BaPb2V6O18 (space group C2) by HSE06 => atomic volume 15.4 Å^3/atom
tetragonal lanthanum gold aluminum silicide (LaAuAlSi₂) (space group I4mm) by PET-OMat-S (machine-learned potential) => polycrystalline shear modulus in the Voigt-Reuss-Hill approximation 32.20 GPa, Hill-averaged Young's modulus 86.42 GPa, C11 119.7 GPa, C12 83.46 GPa, C13 68.76 GPa, C33 138.6 GPa
orthorhombic Fr₂Se₂S (space group Cmc2₁) by rMS-RPBEl (remark: doubtful: it relaxed to a cell whose proportions differ from the given one's by over 8%) => electron effective mass m* 0.76 m_e
SrLiAs (space group P63/mmc) by HSE06 => atomic volume 23.7 Å^3/atom; vs measured: SrLiAs (Pnma): volume 23.13 Å³/atom (295 K, diffraction)
MgCd2ZnSe4 (space group P-42m) by HSEsol => electron effective mass m* 0.14 m_e
monoclinic magnesium lead tin telluride (MgPb₂SnTe₄) (space group P2/m) by PET-OMat-S (machine-learned potential) => enthalpy of formation -0.47 eV atom⁻¹
trigonal BaSrCa₂O₂Se₂ (space group P3m1) by r2SCAN+D3(BJ) => static k value 9.3
tetragonal intermetallic TaNbSn (space group I4mm) by PET-OMat-S (machine-learned potential) (remark: without LO-TO splitting) => highest Γ-point phonon frequency 206 1/cm
Hf2TaNi (space group P4/mmm) by PBEsol => C13 148.4 GPa, C33 167.4 GPa, C44 77.81 GPa, directionally averaged bare plasma frequency 4.618 eV, ħω_p,ab 5.128 eV, ωp ∥ c 3.375 eV
cubic intermetallic MoCd₄ (space group Im3̄m) by r2SCAN => atomic volume 27.5 Å^3/atom
tetragonal intermetallic SrMg₂InSn (space group I4mm) by PET-OMAD-S (machine-learned potential) => polycrystalline shear modulus in the Voigt-Reuss-Hill approximation 21.65 GPa, Hill-averaged Young's modulus 54.55 GPa, C11 55.60 GPa, C12 27.87 GPa, C13 24.77 GPa, C33 77.12 GPa
trigonal Nb₆CN₅ (space group P3̄1m) by r2SCAN => density of electronic states g(E) within roughly 0.4 eV on either side of the Fermi level 0.284 states/eV per atom
monoclinic Nb₄AsP₃ (space group C2), biaxial ε∥ = +0.75%, (001) plane by HSE12s => atomic volume 16.2 Å^3/atom
hexagonal intermetallic AgNi₂Cu₃ (space group P6/mmm) by vdW-DF3-opt2 => density of electronic states g(E) within roughly 0.2 eV on either side of the Fermi level 0.645 states/eV per atom
orthorhombic Pt₃Pd₃Ag₃In₂Si (space group Cmm2) by LDA (remark: doubtful: it includes the strain energy of another functional's geometry) => enthalpy of formation -0.30 eV atom⁻¹
tetragonal niobium arsenide (NbAs) (space group I4₁md), biaxial ε∥ = -2.4%, (100) plane by SOGGA11 => atomic volume 17.3 Å^3/atom; vs measured: unstrained NbAs (I41md): volume 17.39 Å³/atom (diffraction)
orthorhombic BAl₂PAs₂ (space group Immm) by PBEsol => density of electronic states g(E) within roughly 0.2 eV on either side of the Fermi level 0.391 states/eV per atom, polycrystalline shear modulus in the Voigt-Reuss-Hill approximation 33.02 GPa, Hill-averaged Young's modulus 88.78 GPa, Poisson's ratio from the Hill-averaged bulk and shear moduli 0.344, longitudinal wave velocity of the polycrystalline aggregate 5.646 km s⁻¹, polycrystalline shear wave velocity 2.752 km s⁻¹
tetragonal Cs₂SCl₄IBr (space group I4mm) by evGW@r2SCAN => computed Eg 3.79 eV
RhAu (space group P4/mmm) by LDA => density of electronic states g(E) within roughly 0.4 eV on either side of the Fermi level 1.422 states/eV per atom, maximum spin magnetic moment on a single atom 0.000 μ_B, ΔE_mix vs. Fm3̄m Au and Fm3̄m Rh 271.1 meV atom⁻¹
Sc4Nb4Sn3Ge (space group I4mm) by AM05 (remark: doubtful: it includes the strain energy of another functional's geometry) => excess enthalpy over a mechanical mixture of P4/nmm ScNbGe and P4/nmm ScNbSn 13.91 meV atom⁻¹
monoclinic yttrium scandium gallium nitride (YSc₃Ga₂N₆) (space group P2/m) by vdW-DF3-opt2 => computed Eg 0.45 eV
tetragonal lithium strontium phosphide (LiSrP) (space group P4/nmm) by r2SCAN => softest optical mode frequency at q = 0 (negative if unstable) 101.3 1/cm
hexagonal intermetallic Mo₂Co₃Pt (space group P6̄m2) by r2SCAN => density of electronic states g(E) within roughly 0.2 eV on either side of the Fermi level 0.801 states/eV per atom, spin polarization near the Fermi level -18.73 %, maximum spin magnetic moment on a single atom 1.741 μ_B
orthorhombic nickel tin antimonide (NiSnSb) (space group Pmn2₁) by SevenNet-l3i5 (machine-learned potential) (remark: doubtful: it relaxed to a cell whose proportions differ from the given one's by over 8%) => atomic volume 21.1 Å^3/atom
rock-salt TiC (space group Fm-3m) by GFN1-xTB (tight binding) => atomic volume 9.8 Å^3/atom; vs measured: volume 10.13 Å³/atom (diffraction)
rhombohedral barium strontium zinc germanide (BaSrZnGe) (space group R3m) by r2SCAN+D3(BJ) => density of electronic states g(E) within roughly 0.2 eV on either side of the Fermi level 0.396 states/eV per atom, average Fermi velocity 2.621 10⁵ m/s
monoclinic Hg₅SSeTe₃ (space group Cm) by Stillinger-Weber (force field) => θD from the mean sound velocity 152.2 K
TiV3Mo2Ru2N4 (space group C2) by PET-MAD-S 1.6 (machine-learned potential) => atomic volume 11.2 Å^3/atom
orthorhombic intermetallic HfNb₂Mo (space group Immm) by PBEsol+DMFT => maximum dynamically screened moment of a d shell in the paramagnetic state 0.127 μ_B, largest equal-time local magnetic moment of any d shell 1.742 μ_B, quasiparticle mass renormalisation 1.095
hexagonal vanadium cobalt silicide (VCoSi) (space group P6̄2m) by AM05 => magnetization M 0.00 μ_B/atom
AgCuGa2Te3S (space group Cm), +3% biaxial strain in the (001) plane by BEEF-vdW => atomic volume 28.7 Å^3/atom
hexagonal sodium copper selenide (NaCuSe) (space group P6̄m2) by PBEsol+SOC => density of electronic states g(E) within roughly 0.2 eV on either side of the Fermi level 0.044 states/eV per atom